V4Mo3Ru (P4/mmm) by PET-OMat-S (machine-learned potential) -> min. optical phonon freq. at Γ (imag. as negative) 69.57 cm^-1
W3Ir2Ni (P4/mmm, #123) by GGA-PBEsol -> electronic density of states near the Fermi level (within about 0.2 eV) 0.655 states/eV per atom, shear modulus (VRH average) 168.0 GPa, Hill-averaged Young's modulus 431.4 GPa, elastic stiffness constant C11 656.7 GPa, elastic stiffness constant C12 116.7 GPa, elastic stiffness constant C13 238.5 GPa
Mo3Au2 (I4/mmm, #139) by HSE -> E_form 0.24 eV/atom
RbCuGaF6 (P312) by GGA-PBEsol -> reflectivity R(λ = 589 nm) 4.446 %, real part of the complex refractive index at 589 nm 1.534, extinction coefficient at 589 nm 0.000, real part of the complex refractive index at 193 nm 1.652, extinction coefficient at 193 nm 0.090
Ca2VO4 (I4/mmm, #139) by r²SCAN -> electronic density of states near the Fermi level (within about 0.2 eV) 0.261 states/eV per atom, DOS spin polarization near E_F 91.88 %, maximum local spin moment 0.962 μ_B
CaH2 (Fm-3m, #225), +1% (001) biaxial strain by BLYP+D3 -> calculated minimum direct band gap 2.939 eV
La2Rh4PdBi3 (P-4m2, #115) by HSE -> min. optical phonon freq. at Γ (imag. as negative) 39.12 cm^-1
TiPtSe4 (P-3m1, #164) by BEEF-vdW (remark: doubtful: it includes the strain energy of another functional's geometry) -> E_form -0.69 eV/atom
SnCl2F (I4/mmm, #139), P = 2 GPa by r²SCAN -> effective mass of electrons 0.28 m_0
Co6NiSn2Si2 (P3m1, #156), lattice parameters set to Co6NiGe2Si2 values by r²SCAN -> electronic density of states near the Fermi level (within about 0.4 eV) 0.642 states/eV per atom, DOS spin polarization near E_F -26.84 %, maximum local spin moment 1.501 μ_B
Mn2Co4AlGe (P4/mmm, #123), ε_[001] = -1.5%, uniaxial by GGA-PBEsol -> cell volume per atom 11.3 Å^3/atom
Cs2TeO4 (I4/mmm, #139) by GGA-PBEsol -> elastic stiffness constant C13 19.35 GPa, elastic stiffness constant C33 34.71 GPa, elastic stiffness constant C44 15.94 GPa, ν_H 0.209, v_L (polycrystal) 3.689 km/s, transverse wave speed c_T in a polycrystalline solid 2.236 km/s
BaPdSb2 (Cmcm) by r²SCAN -> unit cell dimension a 4.946 angstrom, cell length b 18.64 angstrom, unit-cell edge length c 4.941 angstrom, density 7.103 g/cc, mean NN distance 2.933 angstrom; vs experiment: a = 4.877, b = 18.583, c = 4.889 Å (X-ray diffraction, on the paper's own axes)
Zr2Ag2Tl3Sn (Fmmm, #69) by HSE -> calculated E_g 0.00 eV
KTlO (C2/m, #12) by GGA-PBEsol -> cell volume per atom 23.0 Å^3/atom; vs experiment: volume = 23.41 Å³/atom (diffraction)
TaNbAl6 (Amm2) by r²SCAN -> E_form -0.43 eV/atom
RaMgSbH (P3m1, #156) by PET-MAD-S 1.6 (machine-learned potential) -> B_0 34 GPa
HfZrVTe6 (R3) by PBEsol+DMFT -> largest persistent d-electron local moment in the paramagnet 1.826 μ_B, maximum equal-time d-shell moment 2.441 μ_B, quasiparticle mass renormalization 2.665
AgAlO2 (P63/mmc, #194), strained +6.75% in shear between [0001] and [11-20] by r²SCAN -> strain energy 2.903 meV atom⁻¹, shearing stress (τ) 1.246 GPa
Pb2ZnS2Se (Cmc21, #36), lattice parameters set to Cd2ZnS2Se values by HSE -> calculated E_g 1.36 eV
Hf2TiPd4P4 (Pm, #6), ε_[001] = -2.25%, uniaxial by HSE -> calculated E_g 0.00 eV
Sc3Sb2Se (Immm, #71) by GGA-PBEsol -> E_form -1.22 eV/atom
Ca2ZnO3 (P-3m1, #164) by SevenNet-0+D3(BJ) (machine-learned potential) -> E_form -2.53 eV/atom
Zr3Co4Si4 (Immm, #71), -2.4% (001) biaxial strain by PET-MAD-S 1.6 (machine-learned potential) -> strain energy 19.38 meV atom⁻¹, ⟨σ_∥⟩ (tension positive) -9.741 GPa
Ag5SbO4S (P4/nmm, #129) by HSE -> calculated E_g 0.95 eV
V5RhIn2 (P-4m2, #115) by DFT-LDA -> reflectivity R(λ = 589 nm) 57.62 %, real part of the complex refractive index at 589 nm 3.106, extinction coefficient at 589 nm 3.529, real part of the complex refractive index at 193 nm 1.143, extinction coefficient at 193 nm 1.966
Sn3SiO (Cmcm, #63) by DFT-LDA (remark: doubtful: it includes the strain energy of another functional's geometry) -> E_form -0.25 eV/atom
Ta2GaC (R-3m) by GGA-PBEsol -> cell volume per atom 14.2 Å^3/atom
PtAg3Cu4 (Pmm2), +1% biaxial strain in the (100) plane by vdW-DF-C09 -> electronic density of states near the Fermi level (within about 0.2 eV) 0.242 states/eV per atom
Sc3Li4 (I4/mmm) by GGA-PBEsol -> B_0 29 GPa
delta-TaN (Fm-3m, #225) by GGA-PBEsol -> electronic density of states near the Fermi level (within about 0.2 eV) 0.410 states/eV per atom, ⟨v_F⟩ 9.732 10⁵ m/s, shear modulus (VRH average) 130.1 GPa, Hill-averaged Young's modulus 348.2 GPa, elastic stiffness constant C11 783.9 GPa, elastic stiffness constant C12 145.9 GPa; vs experiment: TaN (hcp): Young's modulus = 575.6 GPa
KHTeO3 (P-1, #2) by MACE-MPA-0 (machine-learned potential) -> E_form -1.45 eV/atom